DFT results

r²SCAN predicts that rock-salt barium telluride [Fm-3m] (+1.5% axial strain in the [001] direction) has an atomic volume of 44.7 Å³/atom. As measured, unstrained BaTe (Fm-3m) has a volume of 42.62 Å³/atom (diffraction).